ZnSe was studied in GW (G₀W₀@LDA), where its calculated lowest direct bandgap equals 1.813 eV. Experiment gives ZnSe (F-43m) a band gap of 2.8 eV (0 K).
Ti₃CN₂ in Immm was studied in r2SCAN meta-GGA, where its distance from C to its farthest first-shell neighbor equals 2.131 Å.
Within vdW-DF2, ordered In₀.₅Ga₁.₅O₃ in Cm (uniaxial [100] strain of -3%, laterally clamped) is found to have a calculated band gap of 1.2 eV. In experiments on In0.5Ga1.5O3 (alloy, monoclinic beta-Ga2O3 type (dominant), C2/m), the band gap is 4.55 eV (film).
Within RPBE, Hf2ZrC2N in P3m1 (-1.2% biaxial strain in the (0001) plane) is found to have a density of states N(E) averaged over approximately E_F ± 0.2 eV of 0.167 states/eV per atom.
rhombohedral LaGaO3 in R-3c was studied in PET-OMat-S (machine-learned potential), where its volume per atom equals 12 Å³ per atom. When it is measured, the volume is 11.91 Å³/atom (diffraction).
SnMgO₃ in Pca2₁ (fixed CdSnO₃ cell) was studied in vdW-DF2 (remark: doubtful), where its hole effective mass m_h* harmonically averaged over directions equals 9.107 m_e.
Within MACE-MPA-0 (machine-learned potential), GaIn₅As₆ in P4̄m2 (at 1 GPa) (remark: without LO-TO splitting) is found to have a highest Γ-point phonon frequency of 231 cm-1.
Al₃In₂NAs₄ in R3m was studied in PET-MAD-S 1.6 (machine-learned potential), where its volume per atom equals 22 Å³ per atom.
W4Se7Te in P3m1 (-2.4% biaxial strain in the (0001) plane) was studied in HSE06@PBE, where its calculated lowest direct bandgap equals 1.650 eV.
Within SevenNet-l3i5+D3(BJ) (machine-learned potential), Cu2ScAlO4 in P-3m1 is found to have an enthalpy of formation of -2.2 eV/atom.
Pd₂Co₅Fe in P3m1 was studied in DFT-LDA, where its cell length a equals 2.537 Å, its c equals 16.26 Å, its density ρ equals 10.32 g/cm3 and its mean nearest-neighbour (NN) spacing equals 2.435 Å.
Sr2ZrNbO6 in P4/mmm was studied in MACE-MPA-0 (machine-learned potential) (remark: without LO-TO splitting), where its highest Γ-point phonon frequency equals 653 cm-1.
Within DFT (PBEsol), WTaC₂ in R3̄m is found to have a density of states N(E) averaged over approximately E_F ± 0.2 eV of 0.369 states/eV per atom and a mean Fermi speed of 7.542 10⁵ m/s.
Within SevenNet-0 (machine-learned potential), Mn₄C₂AsCl in P6̄m2 is found to have a volume per atom of 11 Å³ per atom.
VTaO4 in P-4m2 was studied in r²SCAN0, where its largest atomic spin magnetic moment equals 1.896 μB.
α-Ti in P63/mmc was studied in DFT (PBEsol), where its volume per atom equals 17 Å³ per atom. Experiment gives it a volume of 17.64 Å³/atom (diffraction).